Computed values

Calculations on Sc2RuIrGa4 in Amm2 with r2SCAN yield a theoretical band gap with spin-orbit coupling of 0.00 eV.
Calculations on Sc2FeInC in P4/mmm with r2SCAN yield a net moment of 0.00 μB per atom.
With r²SCAN+U, we obtain for monoclinic CaV5O7 in P21/c a field gradient Vzz (Ca) of 3.21 ×10²¹ V/m², a field gradient's asymmetry (Ca) of 0.19, a quadrupole coupling size (Ca) of 3.17 MHz and a highest NQR line (Ca) of 0.676 MHz.
Calculations on trigonal Bi3SeBr7 in P3m1 with r²SCAN+rVV10 shifted to the HSE06 gap yield an onset of direct absorption at 1 per μm of 3.14 eV, a theoretical onset above band gap of 0.25 eV, an onset of direct absorption at 10 per μm of 3.46 eV, a direct absorption at 589 nm of 0.00 per μm and an efficiency of an ideal solar cell 0.5 μm thick by direct absorption of 2.9 %.
Calculations on ScZr4Ti in C2/c with r2SCAN yield a volume of 22.6 Å³ per atom.
With r2SCAN, we obtain for tetragonal Zr3MnRh2 in P4/mmm (remark: With all its spins parallel, the crystal lies 19 meV per spin above this order in r2SCAN, which is far more than in the model. So its spins don't follow the model, and none of these values can be relied on) a mean field temperature of 1410 K, a Curie Weiss temperature of 1370 K and a magnon bandwidth of 469 meV.
With r²SCAN+rVV10, we obtain for La3CSb in P63/mmc a band centre from the Fermi level (filled shells, Sb 5s) of -9.36 eV, an electrons per atom (filled shells, Sb 5p) of 3.7 and a band centre from the Fermi level (filled shells, Sb 5p) of -2.65 eV.
Calculations on Sr4AuN2 in Cmcm with HSE06 yield a theoretical band gap of 0.00 eV.
With r2SCAN, we obtain for orthorhombic Ag2PO4 in Fddd a nearest neighbours (P–O) of 1.55 Å and a nearest neighbours (Ag–O) of 2.19 Å.
With r²SCAN+rVV10, we obtain for C6H10N2S2 in C2/c an elastic constant (C46) of 0.2 GPa.
With r2SCAN, we obtain for CoPd7 in Fm-3m a magnetisation of 0.46 T and a spin polarisation at Fermi level of -62 %.
Calculations on tetragonal NbMn2Pt in P4/mmm with r2SCAN yield a mean Bader charge (Nb) of 0.75 e, a mean Bader charge (Mn) of 0.39 e and a mean Bader charge (Pt) of -1.54 e.
With r²SCAN+rVV10, we obtain for C9H6BrNO2 in P21/c an electron mass (along c) of 2.2 m_e and an electron mass (along b) of 29 m_e.
Calculations on monoclinic CaAgP in P21/m with r2SCAN yield a volume of 19.9 Å³ per atom. Measurements on CaAgP (P-62m) find a volume of 19.93 Å³/atom (diffraction).
Calculations on Ca2Rh2Bi in C2/c with r2SCAN yield a mean Bader charge (Ca) of 1.36 e, a mean Bader charge (Rh) of -1.15 e and a mean Bader charge (Bi) of -0.42 e.
Calculations on Ba3TiAs4 in Pnma with r²SCAN+rVV10 yield a mean electron mass of 1.00 electron masses.
With r2SCAN, we obtain for tetragonal Sr2IrSn8 in P4/mmm a states at the Fermi level per eV per atom of its element (Sr 4d) of 0.17, a states at the Fermi level per eV per atom of its element (Ir 5d) of 0.21, a states at the Fermi level per eV per atom of its element (Sn 5s) of 0.043 and a states at the Fermi level per eV per atom of its element (Sn 5p) of 0.20.
With r²SCAN shifted to the HSE06 gap, we obtain for cubic Cs2CdZnF6 in Fm-3m a refractive index at long wavelengths of 1.58, an electronic permittivity of 2.50, a refractive index at 589 nm of 1.59, a Abbe number of 76, an onset of direct absorption at 1 per μm of 6.84 eV and a theoretical onset above band gap of 1.09 eV.
Calculations on Y2Pt12Si7 in P-3 with r2SCAN yield a mean Bader charge (Y) of 1.85 e, a mean Bader charge (Pt) of -1.06 e and a mean Bader charge (Si) of 1.29 e.
Calculations on C14H8Br2 in C2/c with r²SCAN+rVV10 yield a mean electron mass of 3.50 electron masses.
With r2SCAN, we obtain for MgPt5Ag2 in I4/mmm a nearest neighbours (Mg–Pt) of 2.75 Å, a nearest neighbours (Pt–Pt) of 2.75 Å and a nearest neighbours (Ag–Ag) of 2.80 Å.
With r2SCAN, we obtain for tetragonal LaNiRhAs2 in P4/nmm a nearest neighbours (Ni–As) of 2.39 Å, a nearest neighbours (Rh–As) of 2.54 Å and a nearest neighbours (La–As) of 3.18 Å.
Calculations on hexagonal Zr6NiSb2 in P-62m with r2SCAN yield a unscreened plasma energy of free electrons of 3.09 eV, a least unscreened plasma energy over polarisations of 1.66 eV, a lowest plasmon of 16.98 eV, a sunlight absorbed by an opaque piece of 45 %, a daylight through a 10 nm film of 25 % and a width of hyperbolic range of 0.00 eV.
Calculations on monoclinic KGeBrF2 in P21/m with r²SCAN+rVV10 shifted to the HSE06 gap yield an onset of direct absorption at 1 per μm of 4.63 eV, a theoretical onset above band gap of 0.08 eV, an onset of direct absorption at 10 per μm of 4.67 eV, a direct absorption at 589 nm of 0.00 per μm and an efficiency of an ideal solar cell 0.5 μm thick by direct absorption of 0.0 %.
With r2SCAN, we obtain for orthorhombic BaPbAl4O8 in Imm2 a nearest neighbours (Al–O) of 1.75 Å, a nearest neighbours (Pb–O) of 2.52 Å and a nearest neighbours (Ba–O) of 2.81 Å.
With r2SCAN, we obtain for Rh4In3Ga in P4/mmm an energy of formation of -0.56 eV per atom.
With r2SCAN, we obtain for tetragonal ScRh5Al4 in P4/mmm a mean Bader charge (Sc) of 1.54 e, a mean Bader charge (Rh) of -1.94 e and a mean Bader charge (Al) of 2.04 e.
Calculations on tetragonal TaNbMn in I4mm with r2SCAN yield a mean Bader charge (Ta) of 0.28 e, a mean Bader charge (Nb) of 0.45 e and a mean Bader charge (Mn) of -0.72 e.
With r2SCAN, we obtain for rhombohedral LiScSeS in R3m an electron density of states mass of 1.7 m_e, an effective density of conduction states at 300 K of 5.4e+19 per cm³, a distance to the next conduction band of 1.70 eV, a hole mass of 0.62 m_e, a hole density of states mass of 1.6 m_e and an effective density of valence states at 300 K of 5e+19 per cm³.
With r²SCAN+rVV10, we obtain for orthorhombic HgSe in Pnma a theoretical band gap of 0.39 eV. Measurements on HgSe (F-43m) find a band gap of 0.0 eV (zero-gap material).
Calculations on triclinic C12H16Cl5N2Sb in P-1 with r²SCAN+rVV10 yield a nearest neighbours (N–H) of 1.03 Å, a nearest neighbours (H–C) of 1.08 Å, a nearest neighbours (C–C) of 1.38 Å, a nearest neighbours (H–Cl) of 2.19 Å and a nearest neighbours (Sb–Cl) of 2.47 Å.
Calculations on monoclinic Cs2ZnO2 in P21/c with HSE06 yield a theoretical least direct gap of 3.16 eV and a theoretical band gap with spin-orbit coupling of 3.13 eV.